Simulation summary

formula & symmetry & theory & calculated bandgap energy [eV] & lab value \\
\hline
CuP$_2$ & P2$_1$/c, no. 14 & BLYP & 0.39 & band gap = 1.55 eV (optical absorption edge at room temperature) \\